According to r2SCAN, scandium niobate (ScNbO4) in C2/m (+2.4% biaxial strain in the (001) plane) has a volume of 14.2 Å³/atom. At the PBEsol+D3 level, Ca3Se2Te in P-3m1 shows a volume of 26.7 Å³/atom. Experimentally, unstrained PdTe2 (P-3m1) has a volume of 23.90 Å³/atom (113 K, diffraction). According to TM, PdTe2 in P-3m1 (-2.25% uniaxial strain along [0001]) has a volume of 23.8 Å³/atom. According to r2SCAN, ScZnAlO4 in R3m (-1.2% uniaxial strain along [0001]) has a volume of 10.8 Å³/atom. According to HSEsol, Ta2RuN in P-6m2 has a volume of 13.1 Å³/atom. According to OFR2, Zr4TiZn in P4/mmm has a volume of 20.3 Å³/atom. According to MACE-MPA-0 (machine-learned potential), SrRuTeO6 in P312 has a volume of 14.8 Å³/atom. According to PBEsol, ordered Ga0.25Al0.75N in R-3m has a volume of 8.6 Å³/atom. At the r2SCAN level, Ti2W in I4/mmm shows a volume of 16.6 Å³/atom. At the PET-OMat-S (machine-learned potential) level, CaZnPb2As4 in I-4 shows a volume of 31.3 Å³/atom. At the HSE06 level, ordered Hf0.5Zr0.5TiNbN3 in Amm2 shows a volume of 10.7 Å³/atom. According to BLYP, ordered Mg0.6Zn0.4Se0.4Te0.6 in R3m has a volume of 31.7 Å³/atom. At the r2SCAN level, ordered Ge0.25Si0.75 in Fmm2 shows a volume of 21.9 Å³/atom. According to PET-OMAD-S (machine-learned potential), Ta3Ru in Fm-3m has a volume of 16.4 Å³/atom. At the rVV10 level, PbBrI in C2/m shows a volume of 39.2 Å³/atom. At the PBEsol level, Y2Ir2Cu in Immm shows a volume of 19.0 Å³/atom. At the PBEsol level, Ge3Sb4 in Fd-3m shows a volume of 27.9 Å³/atom. According to PET-OMAD-S+D3(BJ) (machine-learned potential), BaMgTiSe4 in P4/nbm has a volume of 28.5 Å³/atom. Experiment gives unstrained HgCN2 (P21/c) a volume of 15.25 Å³/atom (diffraction). At the r2SCAN+rVV10 level, mercury(II) cyanamide (HgCN2) in P21/c (+1.2% uniaxial strain along [001]) shows a volume of 15.1 Å³/atom. According to HISS, Sc2CoIn in P4/mmm (-0.5% biaxial strain in the (100) plane) has a volume of 19.5 Å³/atom. At the OFR2 level, CdPbBi2 in I-42d shows a volume of 38.7 Å³/atom. Experimentally, unstrained Bi2Se3 (R-3m) has a volume of 28.38 Å³/atom (diffraction). At the PET-OMAD-S+D3(BJ) (machine-learned potential) level, rhombohedral bismuth selenide (-3% uniaxial strain along [0001]) shows a volume of 26.4 Å³/atom. Measurements on BaPbO3 (C2/m) find a volume of 15.47 Å³/atom (diffraction). According to HISS+SOC, barium metaplumbate (BaPbO3) in R-3 has a volume of 16.9 Å³/atom. Measurements on Ti2Se (Pnnm) find a volume of 16.46 Å³/atom (diffraction). At the r2SCAN level, Ti2Se in P63/mmc shows a volume of 17.5 Å³/atom.